Formula & Space group & Case & Theory & Remark & Bulk modulus B [GPa] & observed \\
\hline
zinc-blende SiGe & - & - & PBE & - & 69 & - \\
AlPtFeMn & F-43m, no. 216 & - & PBEsol & - & 213 & - \\
SnSi7 & P-4m2 & - & PBEsol & - & 84 & - \\
SnO2 & Pbcn & on the lattice of PbO2 & PBEsol & - & 84 & unstrained SnO2 (Pbcn): bulk modulus = 199 GPa (powder, X-ray diffraction in a diamond anvil cell) \\
ScGaLu$_{2}$O$_{6}$ & P-6m2, no. 187 & - & MACE-MPA-0+D3(BJ) (machine-learned potential) & - & 166 & - \\
VBiO$_{4}$ & Cmmm, no. 65 & - & MACE-MPA-0 (machine-learned potential) & doubtful: it relaxed to a cell whose proportions differ from the given one's by over 8% & 164 & VBiO4 (C2/c): bulk modulus = 150 GPa \\
ZnHgS2 & P-4m2 & - & PBE+D4 & - & 66 & - \\
NbScB$_{2}$ & Pmc2$_{1}$, no. 26 & - & MACE-MPA-0 (machine-learned potential) & - & 165 & - \\
MoTiN2 & P4/mmm & - & PBEsol & - & 332 & - \\
wurtzite BN & - & - & PBE & - & 373 & bulk modulus = 400 GPa (wurtzite, 300 K) \\
AlZnLiF$_{6}$ & P312, no. 149 & - & PBEsol & doubtful & 97 & - \\
In$_{2}$Sc$_{3}$N$_{5}$ & C2/m, no. 12 & - & PET-OMat-S+D3(BJ) (machine-learned potential) & - & 186 & - \\